DFT-PBEsol run on Au2BaSiTe3Se (space group P1), under uniaxial strain of +1.6% in the [100] direction (remark: without LO-TO splitting) finished: ω_max(Γ) = 373 cm-1
DFT-PBEsol run on HgZn2Se2Te (space group Cm), under +2.25% shear between [100] and [010] (remark: without LO-TO splitting) finished: ω_max(Γ) = 209 cm-1
DFT-PBEsol run on InAsS (space group P21/m), +2.4% uniaxial strain along [100], other dimensions held (remark: doubtful: differences from other cells or methods may come from unequal k-meshes, smearings or other settings; without LO-TO splitting) finished: ω_max(Γ) = 283 cm-1
DFT-PBEsol run on CoIr3Sb4Te4 (space group R3), -2.4% biaxial strain in the (0001) plane (remark: without LO-TO splitting) finished: ω_max(Γ) = 256 cm-1
DFT-r2SCAN run on Sr2LaNbO6 (space group I4/m) (remark: without LO-TO splitting) finished: ω_max(Γ) = 782 cm-1
DFT-PBEsol run on AlMn3 (space group Fm-3m) (remark: not the ground state; without LO-TO splitting) finished: ω_max(Γ) = 403 cm-1
DFT (LDA) run on SnMoSe4 (space group Cm) (remark: without LO-TO splitting) finished: ω_max(Γ) = 273 cm-1
DFT-HSE06 run on AlAgKF6 (space group C2) (remark: without LO-TO splitting) finished: ω_max(Γ) = 617 cm-1
PBEsol+U run on zinc-blende ZnTe, under +3% shear between [001] and [110] (remark: without LO-TO splitting) finished: ω_max(Γ) = 184 cm-1 [lab value: unstrained ZnTe (F-43m): highest zone-centre phonon 176.8 cm⁻¹ (inelastic neutron scattering at room temperature)]
DFT-r2SCAN run on TiNi2 (space group Fd-3m) (remark: without LO-TO splitting) finished: ω_max(Γ) = 412 cm-1
DFT-PBEsol run on KCu2As2 (space group I4/mmm) (remark: without LO-TO splitting) finished: ω_max(Γ) = 200 cm-1
DFT-PBEsol run on Al2CaGe2 (space group P-3m1) (remark: without LO-TO splitting) finished: ω_max(Γ) = 313 cm-1